First-principles data

TaCu2Al in P4/mmm by DFT-r2SCAN -> density of states N(E) averaged over approximately E_F ± 0.4 eV 0.473 states/eV per atom
tetragonal Au5Zn4Ge in P4/mmm, tetragonal by DFT-r2SCAN -> length of lattice vector a 3.222 Å, lattice parameter c 15.57 Å
rhombohedral Sc3NbO in R-3m, rhombohedral, tantalum-on-niobium substitution (Ta_Nb), 1 in 7 by DFT-PBEsol -> substitution energy E_sub 0.2 eV
Ta4TiC5 in R-3m by N12 -> density of states N(E) averaged over approximately E_F ± 0.4 eV 0.314 states/eV per atom
hexagonal MnIr3 in P63/mmc, hexagonal by PBEsol+SOC (remark: not the ground state) -> net magnetic moment μ 0.5 Bohr magnetons per atom
trigonal Zr3NbGa2C2 in P3m1, trigonal, (11-20)-oriented surface, 4.9 Å film by DFT-HSE06 -> density of states N(E) averaged over approximately E_F ± 0.2 eV 0.404 states/eV per atom
Sc4P3Te in P63/mmc, Ta substituting for Sc (3-fold site), 3.12% Ta by DFT-r2SCAN -> density of states N(E) averaged over approximately E_F ± 0.4 eV 0.302 states/eV per atom
Pb2CdSeTe2 in Imm2, (010) surface, 9.3 Å film by HISS+SOC -> theoretical minimum vertical band gap 0.830 eV
cubic MnNi2Zn in Fm-3m, cubic, neutral vacant zinc site (Vac_Zn), 32-atom cell, from the pure elements by PET-OMat-S (machine-learned potential) -> E_f 2.1 eV
low-temperature orthorhombic La2NiO4, europium-on-lanthanum substitution (Eu_La), 25% Eu by OFR2 -> density of states N(E) averaged over approximately E_F ± 0.4 eV 0.616 states/eV per atom, spin polarization near the Fermi level 81.46 %, total spin moment per cell 9.927 Bohr magnetons, highest spin moment of any atom 6.165 Bohr magnetons
monoclinic In5AlAs6 in Pm, monoclinic, neutral vacant arsenic site (Vac_As) (site 3 of 6), 24-atom cell by DFT-r2SCAN -> theoretical energy gap between occupied and unoccupied states 0.000 eV
orthorhombic V11Cr in Cmmm, orthorhombic, (010)-oriented surface, 6.3 Å film by SOGGA -> density of states N(E) averaged over approximately E_F ± 0.2 eV 1.588 states/eV per atom
In3Ga2P5 in Imm2, neutral Ga-on-P antisite (site 1 of 3), 30-atom cell by DFT-r2SCAN -> theoretical energy gap between occupied and unoccupied states 0.000 eV
orthorhombic CaPtP in Pmc21, orthorhombic, neutral boron interstitial (B_i), 24-atom cell, from the pure elements by r2SCAN+D3(BJ) -> E_f 2.4 eV
monoclinic Ca8RhAg2 in C2/m, monoclinic by PET-OMat-S (machine-learned potential) -> arithmetic mean of the Voigt and Reuss shear moduli 9.59 GPa, Young's modulus (Voigt–Reuss–Hill average) 25.58 GPa, Poisson's ratio ν_H in the Hill approximation 0.334, longitudinal wave velocity of the polycrystalline aggregate 3.520 km s⁻¹, polycrystalline transverse sound velocity 1.758 km s⁻¹, Debye temperature derived from elastic moduli 186.7 K
SrCuInS3 in P21/m by r2SCAN+D3(BJ)-ATM (remark: doubtful) -> harmonic average of the effective mass of holes over crystal directions 1.228 m_0
orthorhombic HfCoSi in Pnma, orthorhombic, tungsten-on-hafnium substitution (W_Hf), 12.5% W by r2SCAN+rVV10 -> density of states N(E) averaged over approximately E_F ± 0.4 eV 0.574 states/eV per atom
monoclinic ordered GeS0.5Se0.5 in P21/c, monoclinic by HSE12 -> theoretical band gap E_g 1.6 eV [experimental value: GeS0.5Se0.5 (alloy, Pnma): band gap = 1.38 eV (polarised absorption and photoreflectance)]
orthorhombic Nb5Si3 in Fmmm, orthorhombic, bismuth-on-niobium substitution (Bi_Nb) (4-fold site), 1 in 20 by DFT-PBEsol -> substitution energy E_sub 5.3 eV
rhombohedral Hf4Cr3C2N5 in R3m, rhombohedral, sulfur-on-nitrogen substitution (S_N) (site 1 of 5), 20% S by DFT-r2SCAN -> density of states N(E) averaged over approximately E_F ± 0.4 eV 0.399 states/eV per atom, spin polarization near the Fermi level 31.81 %, total spin moment per cell 7.724 Bohr magnetons, highest spin moment of any atom 2.602 Bohr magnetons
triclinic Ba2Se3 in P-1, triclinic, (010)-oriented surface, 9.8 Å film by DFT-r2SCAN -> E_surf 0.5 J/m2
monoclinic AlNbO4 in P2, monoclinic, fluorine-on-oxygen substitution (F_O) (site 4 of 6), 1 in 24 by PBEsol+DMFT -> largest screened d-shell local moment in the paramagnetic phase 0.844 Bohr magnetons, instantaneous d-shell moment (maximum over sites) 1.493 Bohr magnetons
orthorhombic CrSi2 in Fddd, orthorhombic by DFT-PBEsol -> length of lattice vector a 4.365 Å, lattice constant b 7.614 Å, lattice parameter c 8.411 Å, density ρ 5.140 g/cm³, average nearest-neighbour interatomic distance 2.451 Å, average distance from Si to its 10 nearest neighbors 2.499 Å [experimental value: CrSi2 (P6222): density = 4.99 g/cm³ (298 K, X-ray density)]
orthorhombic Sr2PdNiAs4 in Amm2, orthorhombic, (010)-oriented surface, 11.1 Å film by DFT-PBEsol -> work function 3.7 eV
GaS in R-3m, Cr substituting for S, 25% Cr by PBEsol+DMFT -> largest screened d-shell local moment in the paramagnetic phase 1.364 Bohr magnetons, instantaneous d-shell moment (maximum over sites) 2.447 Bohr magnetons
monoclinic FePdPt3 in Cm, monoclinic by DFT-PBEsol -> net magnetic moment μ 0.8 Bohr magnetons per atom
LaYSi2O7 in C2 by DFT-r2SCAN -> arithmetic mean of the Voigt and Reuss shear moduli 47.63 GPa, Young's modulus (Voigt–Reuss–Hill average) 127.5 GPa, Poisson's ratio ν_H in the Hill approximation 0.338, longitudinal wave velocity of the polycrystalline aggregate 6.694 km s⁻¹, polycrystalline transverse sound velocity 3.309 km s⁻¹, Debye temperature derived from elastic moduli 461.7 K
tetragonal Mo5Ag2 in I4/mmm, tetragonal, neutral molybdenum-on-silver antisite defect (Mo_Ag), 35-atom cell by DFT-HSE06 -> density of states N(E) averaged over approximately E_F ± 0.4 eV 0.577 states/eV per atom
orthorhombic MgVO3 in Cmcm, orthorhombic by HSE12s -> harmonic average of the effective mass of holes over crystal directions 3.915 m_0, highest spin moment of any atom 0.800 Bohr magnetons
monoclinic Zn3Mo2O9 in P21/m, monoclinic, bismuth-on-zinc substitution (Bi_Zn) (site 2 of 3), 1 in 6 by r2SCAN+D3(BJ) -> substitution energy E_sub 2.8 eV
rhombohedral Co3Zn in R-3m, rhombohedral, (11-20)-oriented surface, 7.5 Å film by DFT-PBEsol -> theoretical band gap E_g 0.0 eV
SrRh2Ga2 in Fddd, (010) surface, 7.8 Å film by PET-OMat-S (machine-learned potential) -> E_surf 1.1 J/m2